Simulation summary

UAl3 (Pm-3m) (+2.25% uniaxial strain along [001]) was studied in TM (remark: not the ground state), where its mean atomic volume equals 19 Å3/atom. As measured, unstrained UAl3 (Pm-3m) has a volume of 19.23 Å³/atom (diffraction).
Within GGA-PBEsol, trigonal magnesium orthostannate (P-3m1) is found to have a conduction-band effective mass of 0.31 mₑ.